Computed values

Measurements on the (110) surface of ZnTe (F-43m) find an ionisation energy of 5.76 eV ((110) face). Within PW91, the (110) surface of ZnTe in F-43m (15.0 Å film) is found to have an ionization potential (IP) of 5.15 eV.